Computed values

Experimentally, GaN (P63mc) has an electron mass of 0.22 m_e (300 K, experimental literature value). At the DFT (r2SCAN) level, B1 gallium(III) nitride shows a mean electron effective mass of 0.24 m_e.
At the DFT (r2SCAN) level, Y3Ni3Al (Cmcm) shows a mean Bader basin volume (Y) of 16.8 Å³, a mean Bader basin volume (Ni) of 22.7 Å³ and a mean Bader basin volume (Al) of 15.6 Å³.